Simulation summary

DFT-r2SCAN gives monoclinic Pd8Ga2Ge (space group No. 12) an interband ε2 averaged over 800–2500 nm of 37.
DFT-r2SCAN predicts that tetragonal Mg2PdPt9 (space group No. 123) has a resistivity–mean free path product along the worst axis of 11.2 ×10⁻¹⁶ Ω m².
DFT-HSE06 gives CsPuNbO6 (space group Imma) a theoretical VBM–CBM gap of 2.09 eV.
DFT-r2SCAN predicts that orthorhombic Cu2Au8Zn3 (space group No. 65) has an ε2^inter(3 eV) of 5.7 and an ε2^inter(5 eV) of 4.2.
r2SCAN+rVV10 gives C8H8HoNO9 (space group P-1) an average electron effective mass of 17.00 mₑ.
DFT-r2SCAN gives orthorhombic Ca2Rh2Zn (space group No. 71) an ε2^inter(3 eV) of 11 and an ε2^inter(5 eV) of 3.7.
DFT-r2SCAN gives tetragonal La2RuPt3Ge4 (space group No. 115) a density of electronic states at εF of 0.36 per eV per atom.
DFT-r2SCAN predicts that monoclinic La2Rh2Sn (space group No. 15) has an interband ε2 averaged over 800–2500 nm of 32.
DFT-r2SCAN gives monoclinic K6AlP3 (space group No. 11) a r2SCAN band gap without spin-orbit coupling of 1.05 eV.
r2SCAN+rVV10 gives RbPuGeTe3 (space group P21/m) an average Bader charge of Rb of 0.79 e, an average Bader charge of Pu of 1.58 e, an average Bader charge of Ge of 0.32 e and an average Bader charge of Te of -0.90 e.
DFT-r2SCAN gives monoclinic Sc5Se2 (space group No. 15) a width of the energy range where the principal components of Re ε differ in sign of 0.00 eV and an interband ε2 averaged over 800–2500 nm of 29.
DFT-HSE06 predicts that Sr2GaNbO6 (space group C2/m) has a theoretical direct gap Eg^dir of 4.96 eV and a theoretical energy gap including spin-orbit interaction of 4.94 eV. As measured, Sr2GaNbO6 (I4/m) has a band gap of 3.8 eV (powder, diffuse reflectance).